compound; symmetry; case; theory; remark; ionization energy [eV]; expt.
Ga₂SeTe; No. 160; free-standing 2D crystal, 2 layers; HSE06@PBE; doubtful; 5.82; -
N₂NaTa (112̄0); No. 166; 9.3 Å film; r²SCAN; -; 3.95; -
1T-Se₂Sn; -; free-standing 2D crystal, 3 layers; HSEsol; -; 6.48; -
AlGaNP (112̄0); No. 160; 3.5 Å film; HSEsol; -; 6.49; -
O₂SnSr (010); No. 11; 6.6 Å film; HSE06@PBE; -; 4.61; -
cubic CdS (110); No. 216; 10.5 Å film; PBE0@PBE; -; 7.00; CdS (phase not stated): ionisation energy 6.7 eV (single crystal, (110) face, 1x1 surface)
zinc-blende AsGa (110); -; 10.0 Å film; LDA; -; 5.12; ionisation energy 5.56 eV (single crystal, (110) face, cleaved surface, photoelectric yield)
Pt₃SSe₅; No. 157; free-standing 2D crystal, 1 layer; GGA-PBE; doubtful; 5.93; -
AlBN₂ (010); No. 8; 4.0 Å film; GGA-PBE; -; 4.80; -
InTe; -; free-standing 2D crystal; r²SCAN; -; 5.65; -
β-N₄Si₃ (0001); -; 7.3 Å film; LDA; -; 6.04; -
B4 OZn (101̄0); -; 11.4 Å film; LDA; -; 6.10; ionisation energy 8 eV ((10-10) face)
LaNbO₈Si₂ (100); No. 119; 6.9 Å film; GGA-PBEsol; -; 7.22; -
pyrite-type PdSe₂ (110); -; 4.5 Å film; optB88-vdW; -; 5.21; -
Ge4SSe3; Pmc21; sheet, 1 layer; HSE06@PBE; -; 4.75; -
CdMgS₂; -; (112̄0) slab, about 8 Å thick ({110} on the underlying cubic axes); HSE06@PBE; -; 6.98; -
BrMoP; No. 160; free-standing 2D crystal, 1 layer; r²SCAN; doubtful; 3.57; -
α-F₂Pb (010); -; 7.7 Å film; GGA-PBEsol; -; 6.61; -
PbS₄W (001); No. 88; 7.8 Å film; r²SCAN; -; 6.26; -
wurtzite BN (101̄0); -; 13.3 Å film; PBE0@PBE; -; 7.69; -
S₅Sb₄Se; -; free-standing 2D crystal; PBE+D3; -; 5.71; -
Br₂KTl (112̄0); No. 164; 4.5 Å film; GGA-PBE; -; 5.43; -
GeTe₄Zr (110); No. 36; 3.8 Å film; GGA-PBE; -; 5.03; -
GaMgO₄Sc (112̄0); No. 160; 8.2 Å film; r²SCAN; doubtful: the cells may differ in a second way, such as a distortion that only some of them made, so their differences needn't come from the stated change; 5.90; -